DFT results

## RbLiMoO4 (P31c)
PET-MAD-S 1.6 (machine-learned potential) results
volume: 18 Å³/atom

## VNO2F6 (Cmmm), at 2 GPa
HSE06+D3 results
volume: 12 Å³/atom

## WRu2Pt intermetallic (Amm2)
PET-MAD-S 1.6 (machine-learned potential) results
volume: 14 Å³/atom

## TiVRh intermetallic (P2/c), at 5 GPa
PET-MAD-S 1.6 (machine-learned potential) results
volume: 14 Å³/atom

## platinum aluminum gallium arsenide Pt10AlGaAs2 (I4/mmm)
r2SCAN meta-GGA results
volume: 16 Å³/atom

## lead germanide PbGe9 (I-4m2)
GFN1-xTB (tight binding) results
volume: 26 Å³/atom

## Ba2RhZnSe6 (Fm-3m)
MACE-MPA-0 (machine-learned potential) results
volume: 26 Å³/atom

## CrNiCo4Al2 intermetallic (R-3m)
HSE06 hybrid DFT results
remark: doubtful
volume: 13 Å³/atom

## CaLaAlS4 (P21/m)
r2SCAN meta-GGA results
volume: 24 Å³/atom

## CdSnSTe (I-4m2)
PET-OMAD-S (machine-learned potential) results
volume: 25 Å³/atom

## orthorhombic GeSe
r²SCAN+rVV10 results
volume: 24 Å³/atom
experiment: volume = 22.91 Å³/atom (diffraction)

## niobium rhenium selenide NbReSe4 (Pm)
r²SCAN+D3(BJ) results
volume: 21 Å³/atom